Formula; Symmetry; System; Functional; Remark; Result; experiment
cesium chromate (Cs2CrO4); Pnma; -; r2SCANh; -; "computed smallest direct gap 4.44 eV; computed energy gap including spin-orbit interaction 4.42 eV; theoretical density 4.27 g/cm^3"; density 4.237 g/cm³
Cu3PaSe4; P-43m; -; HSE06 hybrid DFT; -; "computed smallest direct gap 1.30 eV; computed energy gap including spin-orbit interaction 1.25 eV"; -
Al2BiSb; I-42d; (110) surface; r2SCAN meta-GGA; on (110), with the saddle 0.07 eV below the gas; dissociative adsorption barrier of gas-phase NH3 (r2SCAN) 0.00 eV; -
LiMg6Zn3Be3ScS14; Pm; ion: Mn2+; a hybrid's calculation of manganese's light (HSE06 ΔSCF on r2SCAN+U's structure, scaled to measurement); -; Mn²⁺ photoluminescence (PL) energy 1.93 eV; -
Sc4P3; R-3m; -; r2SCAN meta-GGA; -; average volume per atom 20.3 Å³/atom; -
ordered In0.875Al0.125As; P2_12_12; -; r2SCAN+rVV10; -; net magnetic moment μ 0.00 μ_B/atom; -
Ge4Se7F2; C2; -; HSE06 hybrid DFT; -; computed smallest direct gap 2.72 eV; -
Al23VTe12S24; P1; (0 1 0) facet; r2SCAN meta-GGA; may be polar; E_surf 0.53 J/m²; -
Cu12Ga; R-3; -; r2SCAN meta-GGA; -; net magnetic moment μ 0.00 μ_B/atom; -
TiBe3; R-3m; -; r2SCAN+rVV10; -; "shear modulus 120 GPa; E 276 GPa"; -
Al15GeTe8S16; Cm; -; r2SCAN+rVV10; -; bulk modulus 32 GPa; -
CaScPd6; P4/mmm; -; r2SCAN meta-GGA; -; net magnetic moment μ 0.00 μ_B/atom; -
Cs3Bi7O9Te3; P63; -; a fit to the RPA's screening (on r2SCAN's bands); -; inverse screening length 1.11 Å⁻¹; -
La4PdO7; C2/m; (111) surface; r2SCAN meta-GGA; -; E_surf 0.97 J/m²; -
SbO(PO4); C2/c; -; r2SCAN+rVV10; -; enthalpy of formation -1.98 eV atom⁻¹; -
Sr3Bi4O9; P2_1/m; -; r2SCAN+rVV10; -; average volume per atom 18.2 Å³/atom; -
Pa2CuAu3; Fmmm; (1 1 1) facet; PET-MAD, on structures that it relaxed and DFT didn't; on the Au side of (111), with the saddle 0.95 eV below the gas; energy barrier for dissociating gaseous H2O on the surface from a machine learning force field (MLFF), with structures optimised by the same model 0.00 eV; -
Pd3Ag2Au4; P31m; -; r2SCAN meta-GGA; -; computed energy gap 0.00 eV; -
CsTi9InSn2Bi4; P-6m2; -; a learned potential, on a structure that the potential relaxed and DFT didn't; -; "volume of the MLFF-optimized structure without DFT optimization 23.95 Å³/atom; ΔEf with both energy and relaxation from an ML potential instead of DFT -0.283 eV atom⁻¹; MLP-predicted formation energy with respect to competing phases for a structure relaxed by the MLP only, without DFT 62 meV atom⁻¹"; -
Nb3Ni2Si; Imma; -; r2SCAN meta-GGA; -; average volume per atom 14.4 Å³/atom; -
Ti2Bi2N; R-3m; -; r2SCAN+rVV10; -; net magnetic moment μ 0.00 μ_B/atom; -
Zr5RuN3; P4/mmm; -; r2SCAN meta-GGA; -; net magnetic moment μ 0.00 μ_B/atom; -
ZrTi2O6; Pnma; -; r2SCAN meta-GGA; -; bulk modulus 233 GPa; -
HgZnBeTe3; Imm2; -; r2SCAN+rVV10; -; net magnetic moment μ 0.00 μ_B/atom; -